{"compound": "WMo2Cr", "space_group": "Imm2, No. 44", "method": "PBEsol", "computed E_g [eV]": 0.00}
{"compound": "Sn2Ge9Si", "space_group": "P3m1, No. 156", "method": "TASK", "computed E_g [eV]": 0.00}
{"compound": "B3 aluminum phosphide", "system": "(110) in-plane biaxial strain of -0.5%", "method": "OFR2", "computed E_g [eV]": 1.62, "expt.": "unstrained AlP (F-43m): band gap 2.43 eV"}
{"compound": "ordered MgS0.5Te0.5", "space_group": "R3m, No. 160", "system": "(0001) in-plane biaxial strain of +1.5%", "method": "HSE06", "computed E_g [eV]": 2.39}
{"compound": "MnRh2Al3", "space_group": "P4/mmm, No. 123", "system": "(001) in-plane biaxial strain of +0.75%", "method": "HISS", "computed E_g [eV]": 0.00}
{"compound": "Ca2Sb", "space_group": "P4/nmm", "system": "on the lattice of Y2Sb", "method": "PBEsol", "computed E_g [eV]": 0.00}
{"compound": "Sr2CdCl6", "space_group": "P-31m, No. 162", "system": "at 1.5 GPa", "method": "HSE06+D3", "computed E_g [eV]": 5.29}
{"compound": "BaPdLi2", "space_group": "R-3m, No. 166", "system": "keeping the BaPdAg2 lattice", "method": "PBEsol", "computed E_g [eV]": 0.00}
{"compound": "ordered Ga0.5Al0.5N", "space_group": "P4/nmm, No. 129", "system": "(001) in-plane biaxial strain of +1.6%", "method": "PBEsol", "computed E_g [eV]": 1.70}
{"compound": "Ti8CN", "space_group": "Fm-3m, No. 225", "method": "LAK", "computed E_g [eV]": 0.00}
{"compound": "PdSnF6", "space_group": "R-3", "system": "+1.5% biaxial strain in the (0001) plane", "method": "vdW-DF-cx", "computed E_g [eV]": 0.00}
{"compound": "Mg3Hf2TiIr3Al3", "space_group": "Imm2, No. 44", "system": "(001) in-plane biaxial strain of +1.5%", "method": "PBEsol", "computed E_g [eV]": 1.00}
{"compound": "ordered In0.5Al0.5As0.5Sb0.5", "space_group": "Pmm2, No. 25", "method": "HSE06", "computed E_g [eV]": 0.81}
{"compound": "Ti4IrAg", "space_group": "P4/mmm, No. 123", "system": "at 8 GPa", "method": "LDA", "computed E_g [eV]": 0.00}
{"compound": "ordered CaSn0.5Ge0.5Cl4", "space_group": "P-1, No. 2", "method": "HSE06", "computed E_g [eV]": 3.73}
{"compound": "AlB2N3", "space_group": "P6_3mc, No. 186", "system": "(0001) in-plane biaxial strain of -1.5%", "method": "PBEsol", "computed E_g [eV]": 3.32}
{"compound": "LuSbO4", "space_group": "P2/c, No. 13", "method": "r2SCAN", "computed E_g [eV]": 3.12}
{"compound": "RbCu3SSe", "space_group": "P3m1, No. 156", "system": "keeping the CsCu3SSe lattice", "method": "HSE06", "computed E_g [eV]": 2.82}
{"compound": "Ba2CdTeO6", "space_group": "R-3", "method": "DD-RSH-CAM", "computed E_g [eV]": 4.27, "expt.": "Ba2CdTeO6 (I4/m): band gap 3.3 eV (powder, diffuse reflectance)"}
{"compound": "kesterite Cu2ZnGeTe4", "system": "(001) in-plane biaxial strain of -1%", "method": "HSE06", "computed E_g [eV]": 0.70}
{"compound": "NbRh2", "space_group": "Fd-3m, No. 227", "method": "HSE06", "computed E_g [eV]": 0.00}
{"compound": "Zn4SeTe3", "space_group": "P3m1", "method": "revTPSS", "computed E_g [eV]": 0.83}
{"compound": "ordered AlP0.5As0.25Sb0.25", "space_group": "R3m, No. 160", "method": "HSE06", "computed E_g [eV]": 0.93}
{"compound": "Pb2Sn3HgS6", "space_group": "Cm, No. 8", "method": "PBEsol", "remark": "doubtful: the gap is so narrow that the bands may be crossed or inverted", "computed E_g [eV]": 0.12}